DFT results

| crystal | symmetry | case | functional | remark | result | measured |
|---|---|---|---|---|---|---|
| NbVCo | No. 38 | - | DFT (r2SCAN) | - | calculated VBM–CBM gap 0.00 eV | - |
| ZrCoGa5 | P4/mmm | - | r2SCAN+rVV10 | - | formation enthalpy -0.43 eV/atom | - |
| TiV3O9 | No. 14 | - | r2SCAN+U | - | calculated VBM–CBM gap 1.44 eV | - |
| ScNi2Ge | No. 194 | - | DFT (r2SCAN) | - | bulk modulus B 144 GPa | - |
| Sr2TaN3 | No. 15 | - | r2SCAN+rVV10 | - | ρ_calc 6.29 g/cm3; formation energy with respect to competing phases -141 meV/atom; cohesive energy 5.84 eV/atom | - |
| ordered Sn0.5Ge0.5Te | No. 6 | F at an interstitial site | the study of a defect (r2SCAN+rVV10, against HSE06's band edges) | - | defect formation energy at mid-gap under the most favorable growth conditions 0.65 eV; ΔE_f of the interstitial (E_F at mid-gap, μ of the pure element) -2.80 eV | - |
| Ti4FeZn | No. 123 | - | DFT (r2SCAN) | - | net spin moment 0.00 μ_B/atom | - |
| Nd2InTe | No. 166 | elements: metals | r2SCAN+rVV10 | - | minimum site-exchange energy of two unlike atoms 0.51 eV | - |
| gallium sesquiselenide (Ga2Se3) | No. 166 | - | hybrid DFT (HSE06) | - | calculated VBM–CBM gap 0.07 eV | Ga2Se3 (β, Cc): band gap 1.96 eV (300 K, indirect, electroabsorption) |
| K2ZnSiTe4 | No. 121 | - | hybrid DFT (HSE06) | - | calculated VBM–CBM gap 1.78 eV | - |
| Zr2InC MAX phase | P63/mmc | (10-10) surface | r2SCAN+rVV10 | - | workfunction 3.79 eV | - |
| Heusler Fe2TiGa | - | - | DFT (r2SCAN) | - | V/N 13.2 Å³/atom | volume 12.54 Å³/atom (diffraction) |
| AgCuGa2Te2Se2 | C2 | - | the study of doping limits (r2SCAN+rVV10, against HSE06's band edges) | - | n-type doping limit below the CBM 0.57 eV; p-type doping limit above the VBM -0.10 eV | - |
| RaErAuSe3 | No. 63 | - | r2SCAN+rVV10 | - | formation enthalpy -1.71 eV/atom | - |
| CaV4O6 | No. 63 | - | DFT (r2SCAN) | - | site magnetic moment (max.) 1.71 μB; magnetization 0.00 T; energy gain of the FM state over the most stable alternative spin configuration -180 meV per magnetic atom | - |
| U2Co3Al9 | No. 63 | - | DFT (r2SCAN) | - | ρ_calc 6.79 g/cm3; formation energy with respect to competing phases 21 meV/atom; cohesive energy 4.48 eV/atom; electronic DOS g(E_F) 0.35 per eV per atom | - |
| Mn2CoAl2B2 | No. 65 | (010) facet, slab: large | learned potential, on a structure that it relaxed and DFT didn't | - | MLIP adsorption energy of O (MLIP-relaxed structure, no DFT relaxation) -1.698 eV | - |
| γ-magnesium orthogermanate | - | - | r2SCAN+rVV10 | - | electron DOS mass 0.35 mₑ; valence-band DOS effective mass 7.95 mₑ; minimum CB to CB+1 separation ΔE_min around the CBM 1.47 eV; smallest principal value of the conduction-band effective mass tensor 0.36 mₑ; effective electron mass m_n* in the direction of largest mass 0.36 mₑ; energy of the lowest opposite-spin conduction state above the conduction band minimum 0.00 eV | - |
| silicon monoselenide (SiSe) | No. 62 | (100) facet | r2SCAN+D4 | - | surface energy σ 0.39 J m-2 | - |
| ordered Mg0.5Cd0.5GeP2 | No. 82 | - | the study of doping limits (r2SCAN, against HSE06's band edges) | - | n-type doping limit below the CBM 0.43 eV; p-type doping limit above the VBM 0.30 eV; minimum of the electron and hole doping limits 0.30 eV | - |
| GaSiS3 | No. 162 | (10-13) facet | r2SCAN+rVV10 | - | surface energy σ 0.27 J m-2 | - |
| barium aluminum oxide (BaAl2O4) | No. 182 | - | hybrid DFT (HSE06) | - | calculated minimum direct band gap 5.77 eV | BaAl2O4 (P63): band gap 5.8 eV (approximate) |
| Cd3BeTe4 | No. 215 | - | G0W0@r2SCAN, before the exciton | - | calculated G0W0 band gap without excitonic effects 2.38 eV | - |
| In2BiSe | No. 164 | - | r2SCAN+rVV10 | - | ρ_calc 6.37 g/cm3; formation energy with respect to competing phases 93 meV/atom; cohesive energy 2.87 eV/atom; electronic DOS g(E_F) 0.01 per eV per atom | - |
| ThAl4C4 | No. 87 | (130) facet | DFT (r2SCAN) | - | surface energy σ 1.53 J m-2 | - |
| GdAl4 | Imma | (101) surface | DFT (r2SCAN) | - | workfunction 4.03 eV | - |
| BaAg2Au3 | No. 63 | (110) facet | RPBE | - | hydrogen adsorption energy calculated with the RPBE functional 0.001 eV; CO adsorption energy (RPBE) -0.20 eV; RPBE adsorption energy of H relative to that of CO 0.20 eV | - |
| ZrVSi | No. 129 | - | DFT (PBEsol) | - | calculated VBM–CBM gap 0.00 eV | - |
| Sr3Au4Al4 | No. 217 | - | DFT (r2SCAN) | - | V/N 23.4 Å³/atom | - |
| MgZn4O5 | Cmc21 | (150) surface | DFT (r2SCAN) | - | surface energy σ 1.18 J m-2 | - |
| strontianite (strontium carbonate) | No. 62 | (100) facet | DFT (r2SCAN) | - | surface energy σ 0.59 J m-2 | - |
| Rh2TaGa | Fm-3m | - | DFT (r2SCAN) | the magnetic order is undecided | site magnetic moment (max.) 0.22 μB; magnetization 0.11 T; Fermi-level spin polarization magnitude 11 %; energy gain of the FM state over the most stable alternative spin configuration 2 meV per magnetic atom | - |